LiNbSe3 (R-3c), 16 GPa
functional: revPBE
remark: doubtful
mean density of states in a window of roughly ±0.2 eV centred on EF: 0.151 states/eV per atom

GaAl2Sb3 (Imm2), uniaxial strain ε = -1% along [010]
functional: GGA-PBE
lattice parameter a: 4.410 Å
b lattice parameter: 13.08 Å
c-axis lattice parameter: 6.245 Å
crystallographic density Dx: 4.508 g/cm^3
⟨dNN⟩: 2.686 Å
shortest bond length from Ga to its first coordination sphere: 2.683 Å

CrMnP2 (P-3m1)
functional: GGA-PBE
formation energy: -0.51 eV/atom

TaPtS4 (P2/m), 2 GPa
functional: r²SCAN+D3(BJ)
atomic volume: 18.9 Å3/atom

Cu2TeSe (P-6m2), -3% biaxial strain in the (0001) plane, other dimensions held
functional: GGA-PBE
⟨dNN⟩: 2.596 Å
shortest bond length from Te to its first coordination sphere: 2.668 Å
maximum first-shell Te–neighbour separation r_max: 2.668 Å

SiGe (P3m1), 2 GPa
functional: GGA-PBEsol
lowest Γ-point phonon frequency excluding acoustic modes (imaginary reported as negative): 52.04 cm^-1

In2PAs (P3m1), 50% unlike-species pairs, P3m1 ordering
functional: GFN1-xTB (tight binding)
atomic volume: 27.2 Å3/atom

matlockite (PbFCl) (P4/nmm)
functional: HSE06@PBE
calculated bandgap: 4.48 eV
measured: band gap = 5.2 eV (single crystal, reflection spectroscopy)

Al4P3As (Pmm2)
functional: vdW-DF-cx
calculated minimum direct band gap: 1.378 eV

alpha-SnO (P4/nmm), +2.4% axial strain along [001] at fixed cross-section
functional: PBE+D3(BJ)
⟨dNN⟩: 2.246 Å
shortest bond length from Sn to its first coordination sphere: 2.246 Å
maximum first-shell Sn–neighbour separation r_max: 2.246 Å

CsPbI3 (I4/mcm)
functional: DFT-LDA
atomic volume: 44.6 Å3/atom
measured: CsPbI3 (Pnma): volume = 47.46 Å³/atom (295 K, diffraction)

Ti2Sn (P63/mmc), (0001) plane strained biaxially by -0.5%
functional: GGA-PBEsol
atomic volume: 17.5 Å3/atom
measured: unstrained Ti2Sn (P63/mmc): volume = 17.81 Å³/atom (diffraction)

SnZrO3 (Pm-3m)
functional: RPBE
atomic volume: 14.8 Å3/atom

WTi3Si4 (Pmm2)
functional: r²SCAN
maximum first-shell Si–neighbour separation r_max: 3.003 Å

Ba4Zr3SnO12 (P4/mmm), +2% (001) biaxial strain, out-of-plane dimension fixed
functional: r²SCAN
me*: 0.60 m_0

BaTe (Fm-3m), on the lattice of EuTe
functional: MACE-MPA-0 (machine-learned potential)
incompressibility: 72 GPa
measured: unstrained BaTe (6-coordinated): bulk modulus = 29.4 GPa